First-principles data

Calculations on the platinum palladium silicide PtPdSi2 (space group Pmn2_1) with PBE yield a heat of formation of -0.59 eV per atom.
Calculations on B at the C position in Zr4CN3 (space group Pmmm) (1 of 4 replaced) with PBE yield an a-axis lattice constant of 3.283 Å, a unit-cell parameter b of 4.624 Å, a lattice parameter c of 6.562 Å, an avg. dopant–NN distance (6 neighbors) of 2.326 Å and a ΔV/V (per-atom volumes) of 0.709 %.
Calculations on a neutral Ru vacancy in laurite (RuS2) (24-atom supercell) with r2SCAN yield a mean outward displacement of first-shell atoms from the defect site of 0.061 Å and a greatest distance moved by any host atom of 0.062 Å.
As measured, CaNiH3 (Pm-3m) has a = 3.553 Å (powder XRD). With PBEsol, we obtain for the calcium nickel hydride CaNiH3 (space group Pm-3m) an a-axis lattice constant of 3.480 Å, a crystallographic density Dx of 4.010 g/cm³, a mean nearest-neighbour (NN) spacing of 1.884 Å and a mean nearest-neighbour (NN) distance of calcium for a coordination number of 12 of 2.461 Å.
With r2SCAN, we obtain for Bi at the Zr position in ordered Zr0.25Ti0.75N (space group Cmmm) (1 of 4 replaced) (remark: doubtful: it includes the strain energy of another functional's geometry) a ΔE_sub of 8.78 eV.
With PET-OMat-S (machine-learned potential), we obtain for SnPb2SeTe2 (space group Imm2) an atomic volume of 32.9 Å^3/atom.
Calculations on a neutral native O interstitial in cristobalite-type GeO2 (space group P4_12_12) (24-atom simulation cell, Ge-rich chemical potentials) with PBE+D3 (remark: doubtful: it includes the strain energy of another functional's geometry) yield a formation energy of 4.06 eV.
With PBE+D3(BJ), we obtain for the (010) facet of GaIn2PSb2 (space group Imm2) (13.3 Å thick film) a work function φ of 4.32 eV.
With PBEsol, we obtain for the (110) facet of Fe-Co-Ni-Al compound FeCoNiAl (space group P4mm) (6.1 Å thick film) a work function φ of 4.85 eV.
Calculations on the (001) facet of manganese phosphide MnP (space group Pnma) (8.7 Å thick film) with PBEsol (remark: doubtful) yield a surface energy σ of 2.62 J/m2.
With AM05, we obtain for ordered Sc0.75Al0.25N (space group Pmmm) a heat of formation of -1.72 eV per atom.
Calculations on the (010) facet of iron nickel boride FeNiB2 (space group Amm2) (7.1 Å thick film) with PBEsol yield a mean nearest-neighbour (NN) spacing of 1.925 Å, a separation of the film's two opposite outermost atomic planes of 5.675 Å and a shortest interatomic distance of 1.752 Å.
Calculations on the sodium aluminum oxide Na7Al3O8 (space group P-1) with LDA yield a theoretical widest gap in the density of states around EF of 2.841 eV and a theoretical HOMO-LUMO energy gap ΔEHL of 2.841 eV.
Experimentally, Si3N4 (phase not stated) has a mean surface energy of 1.8 J/m² (powder, clean, not oxidised). Calculations on the (0001) facet of beta-Si3N4 (5.8 Å thick film) with LDA (remark: doubtful: it includes the strain energy of another functional's geometry) yield a surface energy σ of 3.13 J/m2.
Calculations on ZrHf3Si4S4 (space group I4mm) with PBEsol yield a crystallographic density Dx of 7.376 g/cm³, a mean nearest-neighbour (NN) spacing of 2.573 Å, an a-axis lattice constant of 4.940 Å, a lattice parameter c of 16.00 Å, a mean nearest-neighbour (NN) distance of zirconium for a coordination number of 9 of 2.717 Å and a mean nearest-neighbour (NN) distance of hafnium for a coordination number of 9 of 2.709 Å.
With r2SCAN, we obtain for the (11-20) surface of SbAs (space group R3m) (6.1 Å film) a surface energy σ of 0.51 J/m2.
With r2SCAN+rVV10, we obtain for AuSn2In2 (space group C222) a D(E) averaged from about 0.4 eV below to about 0.4 eV above EF of 0.373 states/eV per atom.
With PBE0, we obtain for a neutral Sc-on-In antisite in ScInN2 (space group R-3m) (28-atom cell) a theoretical widest gap in the density of states around EF of 3.607 eV and a theoretical HOMO-LUMO energy gap ΔEHL of 3.607 eV.
With optB88-vdW, we obtain for neutral F at an interstitial site in niobium molybdenum sulfide NbMoS4 (space group Pmma) (24-atom supercell) a D(E) averaged from about 0.4 eV below to about 0.4 eV above EF of 0.534 states/eV per atom.
With PBE, we obtain for AlInPAs (space group Pm) a heat of formation of -0.39 eV per atom.
Experiment gives InSe (layered, R3m) an electron affinity of 4.45 eV (few layers). Calculations on a 2D form of epsilon-InSe (1-layer slab) with rSCAN yield an electron affinity of 4.28 eV.
With PBE, we obtain for Al substituting for Si (site 3 of 4) in GeSi2N4 (space group Pm) (1 in 8) an a-axis lattice constant of 7.838 Å, a unit-cell parameter b of 2.998 Å, a lattice parameter c of 7.878 Å, an avg. dopant–NN distance (4 neighbors) of 1.857 Å and a ΔV/V (per-atom volumes) of 1.697 %.
With PBE, we obtain for the Ta-Nb-Mo compound Ta2NbMo4 (space group Fmm2) a D(E) averaged from about 0.4 eV below to about 0.4 eV above EF of 0.670 states/eV per atom.
Measurements on SnSe2 (P-3m1) find an electron affinity of 5.18 eV (n-type). Calculations on a 2D form of CdI2-type SnSe2 (N = 5 layers) with r2SCAN+D3(BJ) yield an electron affinity of 5.35 eV.
Calculations on the lithium calcium niobium oxide Li2CaNb2O7 (space group Cmcm) with r2SCAN+rVV10 yield a conduction-band effective mass of 0.53 m0.
When Mg (hcp, P63/mmc) is measured, the vacancy formation energy is 0.79 eV (one of two values listed). Calculations on a neutral Mg vacancy in face-centered cubic Mg (36-atom supercell, referenced to the pure elements) with PBEsol yield a formation energy of 0.90 eV.
Calculations on In6Al5GaP10As2 (space group P1) with WC yield a conduction-band effective mass of 0.10 m0.
With rigid-ion Morse (force field), we obtain for the magnesium zinc tin oxide MgZnSnO4 (space group Imma) an atomic volume of 11.4 Å^3/atom.
With PET-OMAD-S (machine-learned potential), we obtain for Pb at the Ga position in theta-Ga2Cu (space group P4/mmm) (1 of 16 replaced) a ΔE_sub of 1.00 eV.
With PBE, we obtain for the magnesium cadmium zinc oxide MgCdZn2O4 (space group Cm) an a-axis lattice constant of 12.27 Å, a unit-cell parameter b of 3.372 Å, a lattice parameter c of 5.837 Å, a crystallographic density Dx of 5.145 g/cm³, a mean nearest-neighbour (NN) spacing of 2.020 Å and a conventional-cell β of 117.6 deg.
With BLYP, we obtain for the (11-20) facet of CuPt-ordered Ga0.5Al0.5As (4.0 Å thick film) an ionization potential of 5.06 eV.
Calculations on the indium gallium aluminum phosphide InGaAlP3 (space group P3m1) with PBE yield a theoretical VBM–CBM gap of 1.12 eV.